DFT results

Task: estimate the LDA result for Co₃Mn in Pm-3m.
Answer: formation energy -0.01 eV per atom

Q: What does r2SCAN give for Cl₆Cu₂InTl in R-3 (P = 4 GPa) (remark: without LO-TO splitting)?
A: The maximum zone-center phonon frequency (no LO-TO splitting) is 313 cm⁻¹.

Q: What does PBEsol give for Ag₂GeS₂Se₂Zn in Fmm2 (remark: without LO-TO splitting)?
A: The maximum zone-center phonon frequency (no LO-TO splitting) is 338 cm⁻¹.

Task: estimate the PBEsol result for ordered MgS₀.₅Te₀.₅ in P3m1 (remark: without LO-TO splitting).
Answer: maximum zone-center phonon frequency (no LO-TO splitting) 361 cm⁻¹

Q: What does MACE-MPA-0 (machine-learned potential) give for corderoite (Cl₂Hg₃S₂)?
A: The volume per atom is 27.7 Å³/atom.
Experimentally, it has a volume of 25.60 Å³/atom (diffraction).

Task: estimate the RS-DDH result for Cd3Hg2Zn3S8 in P3m1.
Answer: calculated smallest valence-to-conduction band gap at the same k-point 1.697 eV

Q: What does PET-OMat-S (machine-learned potential) give for Ti2CuIn in P4/mmm?
A: The G_VRH is 35.75 GPa, the Young's modulus (Voigt–Reuss–Hill average) is 95.86 GPa, the elastic stiffness c11 is 130.9 GPa, the elastic stiffness c12 is 68.82 GPa, the elastic stiffness c13 is 92.51 GPa and the elastic stiffness c33 is 146.0 GPa.

Q: What does HSE06 give for AlNbO₄ in I-4m2 (-2% (001) biaxial strain)?
A: The calculated smallest valence-to-conduction band gap at the same k-point is 3.071 eV.

Q: What does HSE06 give for Ge₂MnSe₄ in R-3m (P = 3 GPa)?
A: The total magnetic moment per atom is 0.55 μ_B/atom.

Q: What does rVV10 give for Ir₂Mo₅Ti in P-4m2?
A: The calculated electronic band gap is 0.00 eV.

Task: estimate the PBEsol result for BrCaClO₂Sr₂ in I4mm (remark: doubtful).
Answer: hole effective mass (harmonic mean over directions) 0.964 mₑ

Task: estimate the r2SCAN result for NbWZr in Imma.
Answer: EPC constant λ 0.507 and electron mean free path (EMFP) at room temperature 3.661 nm

Q: What does PBEsol give for As₂Mg in I4₁22?
A: The volume per atom is 23.7 Å³/atom.

Task: estimate the HSEsol result for Ca₂Ga₄Sr in Immm (+3.6% (001) biaxial strain).
Answer: volume per atom 27.2 Å³/atom

Q: What does PET-OMAD-S (machine-learned potential) give for Sc3CuIn2Al3 in P-62m?
A: The volume per atom is 18.8 Å³/atom.

Q: What does optB88-vdW give for Al₂PoS₄ in I4/m?
A: The volume per atom is 23.8 Å³/atom.

Task: estimate the r2SCAN result for InAl4N5 in Imm2.
Answer: unit-cell parameter a 3.162 Å, unit-cell parameter b 15.95 Å, length of lattice vector c 4.480 Å, density 4.305 g/cm³ and average distance from each atom to its closest neighbor 1.909 Å

Q: What does PBEsol give for BaPbSe₂ in P6₃/mmc?
A: The hole effective mass (harmonic mean over directions) is 0.464 mₑ, the G_VRH is 22.54 GPa, the Young's modulus (Voigt–Reuss–Hill average) is 58.04 GPa, the elastic stiffness c11 is 64.82 GPa and the elastic stiffness c12 is 31.93 GPa.

Q: What does SevenNet-0 (machine-learned potential) give for WCuAl in Fmmm (remark: doubtful: it relaxed to a cell whose proportions differ from the given one's by over 8%)?
A: The volume per atom is 14.7 Å³/atom.

Q: What does PBEsol give for CuNbO₃ in C2/m (+0.8% (001) biaxial strain)?
A: The E(ε) − E(0) is 0.475 meV atom⁻¹ and the mean biaxial stress (tension positive) is 0.693 GPa.

Q: What does MACE-MPA-0 (machine-learned potential) give for AgCuNb in P6₃/mmc?
A: The speed of sound (shear waves, polycrystal) is 2.292 km/s and the Debye characteristic temperature from elastic data is 307.5 K.

Task: estimate the PBEsol result for ordered Zn₀.₅Cd₀.₅S₀.₂₅Te₀.₇₅ in C2.
Answer: incompressibility 50 GPa

Q: What does PBEsol give for FH₂K₃ in P-3m1?
A: The ε(0) is 7.2.

Task: estimate the vdW-DF-C09 result for BrCsF₂ in R-3m (+1.5% (0001) biaxial strain).
Answer: E(ε) − E(0) 1.165 meV atom⁻¹ and mean biaxial stress (tension positive) 0.564 GPa

Task: estimate the PET-OMat-S+D3(BJ) (machine-learned potential) result for ordered Rb₂Sn₁.₅Ge₀.₅SbBi in Cm.
Answer: incompressibility 23 GPa

Q: What does PBEsol+D3(BJ) give for Ba2CaBi2 in P-3m1?
A: The calculated electronic band gap is 0.16 eV.

Q: What does r2SCAN give for BCu₂InSeTe₃ in P1?
A: The electron band mass is 0.23 mₑ.

Task: estimate the r2SCAN result for As₂CIn₃Zr₆ in Cm.
Answer: volume per atom 21.3 Å³/atom

Q: What does HSE06 give for As₂SnZn in P-4m2?
A: The calculated smallest valence-to-conduction band gap at the same k-point is 0.509 eV.
In the lab, As2SnZn (chalcopyrite, I-42d) shows a band gap of 0.73 eV (at Γ).

Task: estimate the r2SCAN+D3(BJ) result for ordered Hf₀.₂Ti₀.₈S₀.₈Se₁.₂ in P3m1.
Answer: DOS near EF (about ±0.4 eV) 0.287 states/eV per atom

Q: What does HSE06 give for ordered Cs₀.₅RbK₀.₅AuBi in Pm?
A: The calculated electronic band gap is 1.20 eV.

Task: estimate the GFN1-xTB (tight binding) result for omega-phase Nb.
Answer: volume per atom 19.8 Å³/atom
In experiments on Nb (Im-3m), the volume is 17.98 Å³/atom (diffraction).